crystal & symmetry & case & theory & remark & result & experimental value \\
\hline
Cs2AgTlCl2F4 & #139 & - & SevenNet-l3i5+D3(BJ) (machine-learned potential) & doubtful: the cell and its end members may not have kept one structure & formation energy referenced to the Fm$\bar{3}$m phases of Cs$_{2}$AgTlF$_{6}$ and Cs$_{2}$AgTlCl$_{6}$ 54.06 meV per atom & - \\
RhAl3S6 & R-3 & - & r²SCAN & - & a-axis lattice constant 6.007 angstrom; length of lattice vector c 16.82 angstrom; density 3.565 g/cm^3; ⟨d$_{NN}$⟩ 2.382 angstrom; min. S–1NN distance 2.377 angstrom; longest S bond length in the first coordination shell 2.445 angstrom & - \\
HgPbSSe & P6$_{3}$mc & - & PBEsol & - & ΔH$_{f}$ -0.2 eV per atom & - \\
Y6CN2O3 & C2/m & - & r²SCAN & - & mean bond length at the N site for 6-fold coordination 2.413 angstrom; mean bond length at the C site for 6-fold coordination 2.416 angstrom & - \\
Ir-Pt compound IrPt$_{3}$ & Pmmm & - & r²SCAN & - & compression modulus 297 GPa & - \\
Na$_{2}$Li$_{4}$PSb & Pmm2 & - & PBEsol+D4 & doubtful: it relaxed to a cell whose proportions differ from the given one's by over 8% & ΔH$_{f}$ -0.5 eV per atom & - \\
InBiO3 & R-3 & at 2 GPa & PBEsol & without LO-TO splitting & highest phonon wavenumber at q = 0 (without LO–TO splitting) 541 cm^-1 & - \\
Ca$_{2}$Mg$_{2}$PAsI$_{2}$ & P2/m & - & N12 & doubtful & one-third of the trace of the high-frequency dielectric tensor 7.388; static refractive index n(0) averaged over directions 2.718 & - \\
orthorhombic WO$_{3}$ & Pbcn & - & CHGNet 0.3.0 (machine-learned potential) & - & average volume per atom 14 A^3/atom & WO3 (P21/c): volume 13.24 Å³/atom (diffraction) \\
H$_{3}$F$_{2}$ & P1 & external pressure of 6 GPa & HSE06+D3(BJ) & - & calculated smallest direct gap 10.86 eV & - \\
potassium palladium hydride (K$_{2}$PdH$_{2}$) & I4/mmm & - & PBEsol & doubtful & ε(0) 10 & - \\
fluorite-type NiSi$_{2}$ & - & (110)-plane biaxial strain: +2.25% & rVV10 & - & calculated E$_{g}$ 0.0 eV & - \\
CdZn$_{7}$Se$_{2}$Te$_{6}$ & Pmm2 & (010) in-plane biaxial strain of +1.6%, no out-of-plane cell relaxation & PBEsol & - & softest optical mode frequency at q = 0 (negative if unstable) 32.90 cm^-1 & - \\
Ta9Sn2Pb & C2/m & -2.4% biaxial strain in the (100) plane & vdW-DF-cx & - & average DOS within approximately ±0.4 eV of the Fermi level 0.743 states/eV per atom & - \\
magnesium telluride (MgTe) & F$\bar{4}$3m & - & HSE06 & without LO-TO splitting & highest phonon wavenumber at q = 0 (without LO–TO splitting) 238 cm^-1 & MgTe (phase not stated): zone-centre TO phonon 235 cm⁻¹ (300 K, Raman spectroscopy) \\
BaSrHfS4 & P21/m & - & LDA & - & calculated smallest direct gap 2.296 eV & - \\